Compound; Space group; Case; Theory; Remark; Mean atomic volume [Å³ per atom]; measured
RhBiSe; P2_13, #198; at p = 6 GPa; revTPSS; -; 20; -
gamma′-Co4N; -; +1% uniaxial strain parallel to [001]; SCAN; -; 10; -
C10H6O6; C2/c; -; HSE06+D3; -; 10; volume = 10.47 Å³/atom (296 K, diffraction)
Ta3W2Nb3; Imm2; -; r2SCAN meta-GGA; -; 17; -
IrNi3Ge2Si2; Pm; +1.2% uniaxial strain along [001]; PET-OMat-S (machine-learned potential); -; 14; -
CaAgZnSi2; F222; F222 order; r2SCAN meta-GGA; -; 18; -
AgSnGaF6; P3, #143; (0001) biaxial strain, ε = -0.75%; r²SCAN+rVV10; -; 13; -
WPd6Ga; P4/mmm; -1% biaxial strain in the (100) plane; DFT (PBEsol); -; 14; -
Sn2Pb7Si; Cm, #8; -; DFT (PBEsol); -; 37; -
Fe4ZnGaN2; P-6m2, #187; -; r²SCAN+rVV10; -; 11; -
SnPtS2Te2; Imm2; -; PET-OMAD-S (machine-learned potential); -; 25; -
Sn2PtS3Se3; P3m1, #156; -; CHGNet 0.3.0+D3(BJ) (machine-learned potential); doubtful: it relaxed to a cell whose proportions differ from the given one's by over 8%; 21; -
Sn3Ge2; Imm2, #44; -1.5% uniaxial strain parallel to [001]; r2SCAN meta-GGA; -; 30; -
AgPd3Au2Sn8; Pm, #6; -; r2SCAN meta-GGA; -; 22; -
Ru3MoN2; P3m1; -; DFT (PBEsol); -; 11; -
UFe5Si3; P4/mmm; -; DFT (PBEsol); doubtful; 12; -